First-principles data

compound & space group & system & experiment & theory & remark & calculated lowest direct bandgap [eV] \\
\hline
Sn2SeTe & Amm2 & -1.5% biaxial strain in the (001) plane & - & PBE0 & doubtful & 1.122 \\
BiSbO4 & I41/a & - & - & AM05 & - & 2.256 \\
ordered Ga$_{0.5}$Al$_{0.5}$N & P4/mmm, #123 & (001)-plane biaxial strain: +0.8% & - & revPBE & - & 2.159 \\
rhombohedral CsGeBr3 & R3m & -2% biaxial strain in the (0001) plane & - & DFT-PBE & - & 1.500 \\
ordered Mg$_{0.5}$Cd$_{0.5}$Cl$_2$ & - & two-dimensional crystal & - & HSE06@PBE & - & 5.773 \\
alpha-N$_4$Si$_3$ & - & (11$\bar{2}$0)-plane biaxial strain: -1.5% & unstrained N4Si3 (P31c): optical gap 5.6 eV (powder, diffuse reflectance edge) & HSE06@PBE & - & 6.022 \\
O$_3$W & Cmcm, #63 & - & O3W (P21/c): smallest direct gap 3.5 eV (direct optical gap, photoelectrochemical) & DFT-PBEsol & - & 1.244 \\
ordered Hg$_{0.5}$Zn$_{0.5}$Te & P3m1, #156 & biaxially strained by +1.5% in the (0001) plane, cell otherwise fixed & - & DFT (LDA) & doubtful: the gap is so narrow that the bands may be crossed or inverted & 0.111 \\
Ga2PSb & P-4m2 & P-4m2 order with 50% unlike pairs & - & HSE06@PBE & - & 0.801 \\
BaCl$_6$Cs$_2$Pb & P4/mmm, #123 & pressurized to 2 GPa & - & HSE06@PBE & - & 3.323 \\
Sc3AlN4 & Cmmm & -0.8% biaxial strain in the (001) plane & - & HSEsol & - & 1.148 \\
AsHLi$_4$ & I4$_1$/a, #88 & - & - & r2SCAN+D3(BJ) & - & 1.721 \\
Bi$_2$Cl$_8$Hg$_3$S$_2$ & C2/m, #12 & - & band gap 3.26 eV (optical measurement) & HSE06@PBE & - & 4.086 \\
hexagonal Li$_3$Sb & - & - & Li3Sb (Fm-3m): smallest direct gap 3.1 eV (film, optical) & HSE06@PBE & - & 2.468 \\
HgMg$_2$S$_3$ & P6$_3$mc, #186 & - & - & PBE0@PBE & - & 2.730 \\
2H-MoTe$_2$ & - & (0001)-plane biaxial strain: +1.5% & MoTe2 (P63/mmc): smallest direct gap 1.06 eV (roughly, as the A exciton's energy, at an unstated temperature, by spectroscopic ellipsometry, on exfoliated multilayer flakes) & GW (G₀W₀@PBE) & - & 1.184 \\